- cubic Al₃BN₄ (P4̄3m), at 6 GPa: GGA-PBEsol static εr 9.6
- Th3P4-type trizirconium tetranitride, +1% biaxial strain in the (001) plane: r2SCAN+SOC atomic volume 11.3 Å3/atom [experiment: unstrained Zr3N4 (I-43d): volume = 10.94 Å³/atom (diffraction)]
- Si3GeC6 (Cm), -1.5% biaxial strain in the (100) plane: r2SCAN meta-GGA (remark: without LO-TO splitting) highest optical phonon frequency at Γ 985 1/cm
- tetragonal CdMgPbSe₄Zn (I4̄), +2% uniaxial strain along [110]: PET-OMAD-S (machine-learned potential) E_strained − E_unstrained 0.309 meV/atom, uniaxial tensile stress (negative in compression) 0.132 GPa
- Pb3MgSe4 (R-3m): HSE06 hybrid DFT calculated minimum direct energy gap 0.818 eV
- tetragonal Ru₂Si₂Sr (I4/mmm): DFT-LDA calculated VBM–CBM gap 0.00 eV
- GaAlSb2 (R3m): PET-MAD-S 1.6 (machine-learned potential) atomic volume 29.2 Å3/atom
- monoclinic SiC (carborundum) (C2/m), -2.4% uniaxial strain along [100]: r2SCAN meta-GGA (remark: without LO-TO splitting) highest optical phonon frequency at Γ 974 1/cm [experiment: unstrained SiC (3-layer polytype, F-43m): highest zone-centre phonon = 795 cm⁻¹ (Raman)]